Compound  Space group  Case  Method  Remark  Result  observed
reaction SeCl(NCO)(g) + e⁻ → Se(NCO)⁺(g) + Cl(g) + 2e⁻  -  -  PBE0-D3(BJ)//ωB97X-D3(BJ)  not checked against measurements  thermochemical onset at 0 K 11.50 eV  -
cubic ruthenium aluminide  Pm-3m, No. 221  in shear on (110) along [1-10], other stresses relaxed  r²SCAN  -  normal strain εn across the shear plane at γ = 1.4% 0.0 %; normal strain εn across the shear plane at γ = 3.5% 0.0 %; normal strain εn across the shear plane at γ = 7% 0.2 %; normal strain εn across the shear plane at γ = 10.5% 0.5 %; normal strain εn across the shear plane at γ = 14% 0.9 %; normal strain εn across the shear plane at γ = 17.5% 1.5 %  -
SiGe (space group F-43m) doped with 8.7×10²⁰ cm⁻³ Bi occupying 3.7% of the Ge sublattice  -  ordered alloy, periodic array of neutral dopants, at the undoped r2SCAN lattice, no spin-orbit coupling  LAK on r2SCAN geometries  the same calculation in HSE06 missed its lab check  m*_opt (undoped host, rigid bands, same electron concentration) 0.385 m_0; unscreened ħω_p (undoped host, rigid bands, same electron concentration) 1.76 eV  -
Σ51 (117)[1-10] symmetric tilt grain boundary in diamond-cubic Si  -  -  r²SCAN  may depend on the cell's size  r_max of interstitial sites (site centre to nearest nucleus) 2.98 Å  -
precursor complex for the gas-phase Al(CH3)2Cl + SiCl2 → Al(SiCl2CH3)(CH3)Cl insertion  -  singlet  ωB97M-V//ωB97X-D3(BJ)  not checked against measurements  ΔH(298 K) relative to separated reactants -81.7 kJ mol⁻¹  -
the gas-phase dissociation FeCl(CO)2⁻ → FeCl(CO)⁻ + CO  -  -  ωB97M-V//ωB97X-D3(BJ)  not checked against measurements; unsure, as CCSD(T) disagrees; spin-contaminated  E_diss at 0 K 1.15 eV  -
clean α-Al2O3(0001) slab  -  S atom (bonded to H and C, and to Al of the surface) of intact adsorbed EtSH, coverage 0.73 per nm²  r2SCAN on r2SCAN+rVV10 geometries  -  Bader charge on S in the ground state -0.17 e; Bader atomic charge q(S) in the core-hole final state, hole charge counted -0.13 e; Bader electron gain ΔN of the adsorbate in response to core ionization (overestimates the transferred charge) 0.13  -
interstitial Mg atom in a-SiC:H with 42% H  -  charge 0, mean over cells' lowest sites  DD-PBE0 on r2SCAN geometries  not checked against measurements; the glass is a bond-switching model  solution energy relative to a free Mg atom -0.41 eV  -
amorphous In-Ga-Zn oxide (In:Ga:Zn = 1:3:6)  -  O atom (neighbours Ga at 1.87 Å (which has 5 O), Zn at 1.94 Å (4 O), Zn at 2.02 Å (5 O), Zn at 2.33 Å (5 O); 2.52 Å from the defect) at interstitial H (charge 0; as H on metal; nearest metals Zn at 1.8 Å, Zn at 1.8 Å, Zn at 2.1 Å, Zn at 2.4 Å and Ga at 3.0 Å)  HSE06 on r2SCAN geometries  a learned potential made the glass; the structure isn't a minimum in HSE06; this form is never the stable one in HSE06  ¹⁷O isotropic hyperfine coupling constant -14.4 MHz; smallest-magnitude principal value of the ¹⁷O hyperfine tensor 3.6 MHz; principal value of A(¹⁷O) with the second-largest magnitude 3.7 MHz; largest-magnitude principal component of the oxygen-17 hyperfine interaction -50.4 MHz  -
non-crystalline In–Ga–Zn oxide with [In]:[Ga]:[Zn] = 1:1:2  -  Zn atom (bonded to 4 O; 3.49 Å from the defect) at an O vacancy (charge 0; the missing O was bonded to 1 Ga and 2 Zn; nearest metals Ga at 1.5 Å, Zn at 1.6 Å, Zn at 2.0 Å, Zn at 3.5 Å and Zn at 3.6 Å)  r²SCAN  not checked against measurements; a learned potential made the glass; with the core hole its sign may differ  initial-state Zn 1s core-level binding energy shift relative to the Zn average in the defect-free film -0.02 eV; initial-state Zn 1s core-level binding energy shift relative to the same atom in the defect-free structure 0.09 eV  -
stack of amorphous HfO2 on monolayer MoS2  -  interface 2  TASK  one small model of the interface; the same calculation in HSE06 missed its lab check  valence band offset (VBM of monolayer MoS2 less that of amorphous HfO2) 0.42 eV; conduction band offset (CBM of amorphous HfO2 less that of monolayer MoS2) 3.14 eV  -
the reaction AlHF2* → AlHF* + F* on Ru(0001)  -  -  optB88-vdW//rev-vdW-DF2  the same calculation in rev-vdW-DF2 missed its lab check  activation energy from the adsorbed reactant 1.01 eV; Ea,app (from the gas-phase reactant) -1.34 eV  -
Ir(CH2CHCH2)(CO) adsorbed on Ir(211)  -  -  optB88-vdW//rev-vdW-DF2  the same calculation in rev-vdW-DF2 missed its lab check  formation energy referenced to solid Ir and gas-phase CH4, H2O and H2 1.97 eV  -
hexagonal dinickel phosphide  -  -  optB88-vdW//rev-vdW-DF2  not checked against measurements  ΔEf (from solid Ni and black phosphorus) -0.4 eV per atom  -
m-hafnium oxide  -  titanium-vacancy pair (Ti_Hf–V_O), charge -2, spin 1, on the O site with 4 Hf at a mean 2.20 Å, about C1 symmetry, nucleus: O with 2 Hf at 1.98 to 2.04 Å and 1 Ti at 2.17 Å, 2.17 Å from the atom with the most spin  PBEsol on HSE06 geometries  the sign means little, as η is near 1  electric quadrupole interaction constant eQV_zz/h of O-17 0.60 MHz  -
the aqueous conversion of [Ga(C2H7O7P2)(H2O)4]²⁺ (octahedral, singlet, ligand bound by 2 phosphoryl O, protonated at alcohol O and phosphoryl O ×3) to [Ga(C2H7O7P2)(H2O)5]²⁺ (octahedral, singlet, ligand bound by 1 phosphoryl O, protonated at alcohol O and phosphoryl O ×3)  -  balanced by liquid water; ligand, in any protonation state: 1-hydroxyethane-1,1-diphosphonate  LC-ωPBE-D3(BJ)/SMD//B3LYP-D4 with no outer waters  not checked against measurements  standard Gibbs free energy change at 25 °C 12.2 kJ mol⁻¹  -
LiPt  P-6m2  r2SCAN structure  HSE06 + Boltzmann transport with a constant mean free path  not checked against measurements  orbital contribution to the transverse MR ratio (3-axis avg., B·λ = 100 T·nm) 0.41 %; orbital contribution to the transverse MR ratio (3-axis avg., B·λ = 1000 T·nm) 15 %; orbital Δρ∥/ρ0 averaged over three axes at Bℓ = 100 T·nm 0.011 %; orbital Δρ∥/ρ0 averaged over three axes at Bℓ = 1000 T·nm 0.34 %  -
loss of one H atom from adsorbed Hf(NH)Cl to the Hf/N-terminated HfN(100) surface, leaving HfNCl* and H*  -  -  rev-vdW-DF2  the program warned about an electronic state; the barrier may be too low, as DFT didn't follow the whole path  breaking N-H bond distance at the TS 1.49 Å; imaginary frequency of the transition state (magnitude, rigid slab) 1247 1/cm; net charge on the adsorbate at the saddle point (Bader partitioning) -0.80 e; ZPE correction to Ea,fwd -0.12 eV  -
germanium  -  hafnium substitutional  DD-RSH-CAM  a charge may not be stable; a further charge may be stable; this method missed its lab check  q_max (stable charge states) 0.00 e; lowest stable net charge -1 e  -
clean (110) surface of tungsten  -  C atom (bonded to 2 H and 2 C) of intact adsorbed (2,4-dimethylpentadienyl)(ethylcyclopentadienyl)ruthenium, coverage 0.88 per nm²  RPBE ΔSCF on r2SCAN+rVV10 geometries  its lab check passed, but had no case like this; partly dissociated, with a bond stretched by over 18%  C 1s binding energy (referenced to the Fermi level, calibrated to one measured line) 285.03 eV  -
amorphous InGaZnO4  -  O atom (of a hydroxyl; neighbours Ga at 2.02 Å (which has 6 O), In at 2.23 Å (5 O), In at 2.48 Å (5 O); H at 0.981 Å; 0.98 Å from the defect) at interstitial H (charge +1; as a hydroxyl; nearest metals In at 2.3 Å, Ga at 2.4 Å, In at 2.5 Å, Ga at 2.6 Å and Ga at 2.9 Å), 1 eV broadening, energy scale calibrated to ZnO's measured peak  r2SCAN with half a core hole  not checked against measurements; a learned potential made the glass  O K-edge absorption cross section at the 1st of 3 peaks 0.58 Mb; O K-edge XAS peak cross-section (peak 2 of 3) 1.25 Mb; photoabsorption cross-section σ at the 3rd of 3 O K-edge peaks 1.34 Mb  -
the gas-phase reaction Zn(acac)2 → Zn(acac) + acac  -  acac: acetylacetonato  a collision-limit estimate on ωB97M-V//PBE0-D3(BJ)  not checked against measurements  log₁₀ of the upper-bound high-pressure-limit rate coefficient in s⁻¹ at 200 °C -24.6; log₁₀ of the upper-bound high-pressure-limit rate coefficient in s⁻¹ at 300 °C -16.5; log₁₀ of the upper-bound high-pressure-limit rate coefficient in s⁻¹ at 400 °C -10.9  -
clean (10-10) face of GaN  -  reaction Al(CH3)3(g) → Al(CH3)2* + CH3* (dissociative adsorption; Al(CH3)2 goes to the N atom and CH3 to the Ga atom) at two bonded surface atoms (bare Ga and bare N), 1.32 nm² cell  HSE06-D3(BJ)//r2SCAN+rVV10  not checked against measurements  energy change on going from the separated reactants to the product -3.05 eV  -
V_N near the interfaces of Si3N4 on polar-terminated GaN  -  5.1 Å into the amorphous Si3N4 from interface 1, the Ga face, (0001), of GaN against Si3N4, at a site bonded to 3 Si  HSE06  one site in one model; includes a wider rearrangement of the stack; this method missed its lab check  thermodynamic transition level ε(0/-1) relative to the valence band maximum of amorphous Si3N4 2.47 eV; (0/-1) charge transition level below the CBM of amorphous Si3N4 1.97 eV  -
amorphous In-Ga-O with In:Ga = 1:1  -  O atom (bonded to 4 In; to 3 In without the defect; 2.98 Å from the defect) at an O vacancy holding one H (charge +1; as H on metal; the missing O was bonded to 1 In and 2 Ga; nearest metals Ga at 1.7 Å, In at 2.2 Å, Ga at 2.8 Å, In at 3.4 Å and Ga at 3.6 Å)  r²SCAN  not checked against measurements; a learned potential made the glass; includes a lasting rearrangement of the glass; without the cell's charged background, about 0.2 eV higher per unit of positive charge; with the core hole its sign may differ  initial-state O 1s core-level binding energy shift relative to the O average in the defect-free film -0.07 eV; initial-state O 1s core-level binding energy shift relative to the same atom in the defect-free structure 0.30 eV  -
Rh  Fm-3m  Cl trapped at a vacancy, Cl next to 12 Rh  r²SCAN  -  smallest ħω of the three localized Cl modes in a rigid host lattice 14 meV; Cl LVM energy (middle of 3 modes, fixed host) 14 meV; ħω_max of the three Cl modes (fixed host) 21 meV  -
orthorhombic ScIrGe  Pnma, No. 62  axes b < a < c  r²SCAN  -  length of lattice vector a 6.492 Å; lattice constant b 4.132 Å; lattice parameter c 7.451 Å  a = 6.453 Å (Guinier powder X-ray diffraction, on the paper's own axes)
Si2ON2  Cmc21  P on O's site  DD-RSH-CAM  the carriers may be the host's own; a charge may not be stable; a further charge may be stable; this method missed its lab check  q_max (stable charge states) 3 e  -
slab model of the tetragonal ZrO2 (110) surface (P42/nmc, free-standing, 2 cation layers)  -  indexed on a 3.6 × 3.6 × 5.2 Å cell, bare, held to its symmetry  r2SCAN+rVV10  not checked against measurements; keeps its phase only while its symmetry is held  average net cation charge from Bader analysis in cation layer 1 from the surface, mean of both surfaces 2.56 e  -
tetragonal ZrO2:Al,Ta (P42/nmc, 6.25% Al and 6.25% Ta relative to all cations)  -  stress-free, one quasi-random Zr28Al2Ta2O64 cell  HSE06  not checked against measurements; the tetragonal cell is distorted, and is tetragonal only on average  short lattice constant of the pseudocubic cell 5.062 Å; bpc (apc ≤ bpc ≤ cpc) 5.079 Å; longest pseudocubic lattice parameter 5.260 Å  -
gaseous ZrCl3(OiPr)  -  name: trichloro(isopropoxo)zirconium  ωB97M-V//ωB97X-D3(BJ)  -  contribution of oxygen 2p atomic orbitals to the molecular orbital that loses an electron on vertical ionization 46 %; contribution of chlorine 3p atomic orbitals to the molecular orbital that loses an electron on vertical ionization 19 %; contribution of carbon 2p atomic orbitals to the molecular orbital that loses an electron on vertical ionization 16 %; contribution of hydrogen 1s atomic orbitals to the molecular orbital that loses an electron on vertical ionization 14 %; root-mean-square orbital radius r_rms of the electron removed by vertical ionization 2.1 Å  -
cubic aluminum  Fm-3m, No. 225  Al-site V at the energy barrier top for 1/6[11-2] shear on (111)  PBEsol on r2SCAN geometries  not checked against measurements; this method finds another magnetic state  segregation energy at the site closest to the fault plane (negative = bound) 0.149 eV; segregation energy at the lowest-energy site near the fault (negative = bound) 0.010 eV  -